Computed values

Calculations on Pr4NiSb4 (praseodymium nickel antimonide) [P-4m2, #115] with r2SCAN yield a volume of 30 Å³/atom. With HSE06, we obtain for BaV2O6 (barium metavanadate) [C222, #21] a volume of 16 Å³/atom. With r2SCAN, we obtain for TiRe2C2 (titanium rhenium carbide) [R-3m, #166] a volume of 11 Å³/atom. Calculations on CaPdO3 (calcium palladium oxide) [Pnma, #62] with r2SCAN yield a volume of 11 Å³/atom. With HSE06, we obtain for Li3NbO4 [I-43m] a volume of 9 Å³/atom. In the lab, Li3NbO4 (I-43m) shows a volume of 9.30 Å³/atom (295 K, diffraction). With r2SCAN, we obtain for TiRuIrGa intermetallic [F-43m, #216] a volume of 14 Å³/atom. Calculations on AuVO4 (gold vanadium oxide) [C2/c, #15] with r2SCAN yield a volume of 15 Å³/atom. With r2SCAN+rVV10, we obtain for K3Co2Se3F [Amm2, #38] a volume of 27 Å³/atom. Calculations on Rb3Mg2BrCl6 [I4/mmm, #139] with r2SCAN+rVV10 yield a volume of 27 Å³/atom. With r2SCAN, we obtain for PdSbAs [P213, #198] a volume of 21 Å³/atom. With r2SCAN, we obtain for Cd8Zn24OTe31 [R3m, #160] a volume of 29 Å³/atom. Calculations on BaFe10Ge5 (barium iron germanide) [P4/m, #83] with r2SCAN yield a volume of 15 Å³/atom.